How well do first-principles methods describe SrTiGeO5 (P21/c)?

Volume
- measured: 12.75 Å³/atom (diffraction)
- calculated, MACE-MPA-0+D3(BJ) (machine-learned potential): 12.92 Å³/atom
- calculated, r²SCAN+rVV10: 12.63 Å³/atom
- calculated, DFT-PBEsol: 12.71 Å³/atom
- calculated, DFT-HSE06: 12.82 Å³/atom
- calculated, DFT-r2SCAN: 12.79 Å³/atom